Calculations on the (101) surface plane of CdSb2O6 [#136] with r2SCAN yield a γ_surf of 1.20 J/m^2. Calculations on ScGeTe4 [#36] with r2SCAN+rVV10 yield a lowest energy change on exchanging the positions of two dissimilar atoms of 0.58 eV. With r2SCAN+rVV10, we obtain for the (210) surface of A15 Mo3Si [Pm-3n] a γ_surf of 3.23 J/m^2. With r2SCAN+rVV10, we obtain for Ag2InTe3 [#44] a modulus of rigidity of 9 GPa and a modulus of elasticity of 24 GPa. Calculations on a neutral carbon-site vacancy in HfNb3C4 [#166] with r2SCAN yield a total magnetic moment change ΔM upon vacancy formation of 0.00 Bohr magnetons. Calculations on TiNbB4 [#191] with r2SCAN+rVV10 yield an incompressibility of 281 GPa. Calculations on the (21-34) surface plane of Ho3ScO6 [#148] with G0W0@r2SCAN, with the vacuum from r2SCAN (remark: 4f levels left out) yield an electron affinity χ at the G_0W_0 level of 0.17 eV and an E_vac − E_VBM (G0W0, lowest-energy surface) of 6.89 eV. Calculations on KGd(CO3)2 [#15] with r2SCAN+rVV10 (remark: the magnetic order is undecided) yield a total magnetic moment per atom of 0.00 μB/atom. With HSE06, we obtain for Ag2HgSnTe2Se2 [#5] (carriers: holes) a mh* in the lightest direction (HSE06) of 0.27 mₑ, a HSE06-calculated hole mass mh along the highest-mass direction of 0.76 mₑ, an assured DOS mass md* for holes from HSE06 of 0.39 mₑ, a HSE06 hole complexity factor of 0.9, an assured hole Fermi surface complexity factor (HSE06) of 0.9 and a min[E_VB1(k) − E_VB2(k)] for the top two valence bands near the VBM (HSE06) of 0.07 eV. With HSE06, we obtain for SiSe [#36] a computed bandgap energy of 0.95 eV. With r2SCAN, we obtain for the (100) surface plane of In3SeS3 [#217] (remark: on (100), O next to In, H to Se) a dissociation barrier of adsorbed H2O (r2SCAN) of 0.84 eV, an Ea(H2O(g) dissociative adsorption, r2SCAN) of 0.35 eV, a DFT-r2SCAN energy of side-by-side H2O dissociation products of 0.10 eV and a transition-state energy ETS for dissociative adsorption of H2O (r²SCAN) of 0.345 eV. With r2SCAN+rVV10, we obtain for CaAgSeF [#129] a modulus of rigidity of 33 GPa and a modulus of elasticity of 86 GPa. With HSE06, we obtain for YScV2O8 [I-4m2] a computed direct band gap of 4.31 eV and a computed band gap with SOC of 4.31 eV. Calculations on Lu7Y8InO16(O2)8 [Cm] with r2SCAN yield a mass per unit volume of 7.11 g/cm3, an energy relative to competing phases of 28 meV atom⁻¹ and a cohesive energy per atom of 6.36 eV/atom. In experiments on CaTiO3 (perovskite, Pnma), the band gap is 3.49 eV (commercial sample). With HSE06, we obtain for tetragonal CaTiO3 [#140] a computed bandgap energy of 3.87 eV. Calculations on LiCoGa5 [#123] with r2SCAN yield a total magnetic moment per atom of 0.00 μB/atom. Calculations on the (013) surface of Sr3Ga2O6 [P21/c] with r2SCAN yield a γ_surf of 0.87 J/m^2. Calculations on the (112) surface of Ba7SrW8O32 [I-4] with r2SCAN yield a γ_surf of 0.58 J/m^2. Calculations on Cu2BeSiTe4 [I-4] with a learned potential, on slabs that it relaxed and DFT didn't yield a mean surface energy γ of the equilibrium morphology (slabs relaxed by ML force field, not by DFT) of 0.64 J/m^2, an area fraction of the dominant facet family in the Wulff shape (MLIP-relaxed slabs, no DFT relaxation) of 33 %, a flatness of the Wulff construction from slabs optimized with a machine-learned interatomic potential and not with DFT of 1, an elongation of the Wulff polyhedron based on surface slabs relaxed by a machine-learned force field instead of DFT of 1.08 and a Wulff particle sphericity Ψ (surface slabs relaxed by a machine-learning force field, not DFT) of 0.96. With r2SCAN, we obtain for Zr2Ge [#140] a mean atomic volume of 20.0 Å3/atom. With r2SCAN+rVV10, we obtain for ScHf4N5 [#166] a ΔEf of -2.06 eV/atom. Calculations on Sr16Y7AlTa8O48 [#87] with r2SCAN yield a mean atomic volume of 13.9 Å3/atom. Calculations on the (0001) surface plane of BaLa3Se4 [#194] with r2SCAN+rVV10 yield a work function φ of 2.53 eV. With r2SCAN, we obtain for the (210) surface of TaCoSi [Pnma] (no spin) a work function φ of 4.66 eV. With HSE06, we obtain for BiSb24As7S48 [#8] a computed bandgap energy of 1.83 eV. Experimentally, Ba2TiO4 (P21/c) has a volume of 17.65 Å³/atom (diffraction). With r2SCAN+rVV10, we obtain for monoclinic Ba2TiO4 a mean atomic volume of 17.5 Å3/atom. Calculations on Zn3InAlO6 [#160] with r2SCAN yield a ΔEf of -2.06 eV/atom. When ZnS0.2Se0.8 (P63mc) is measured, the band gap is 2.84 eV (nanostructure, UV-vis absorption edge). Calculations on Zn5Se4S [I-4] with HSE06 yield a computed bandgap energy of 2.58 eV. With r2SCAN, we obtain for Ti2Zn2Al [#83] a modulus of rigidity of 59 GPa and a modulus of elasticity of 150 GPa. With r2SCAN, we obtain for the (111) surface plane of SnSi23 [#223] a γ_surf of 0.95 J/m^2. Calculations on SrSc2Pt3 [#62] with r2SCAN yield a modulus of rigidity of 31 GPa and a modulus of elasticity of 85 GPa. Calculations on GeAsSe [#52] with the single-layer tool (HSE06, on r2SCAN+D4's structure) yield an isolated monolayer bandgap (HSE06) of 2.74 eV.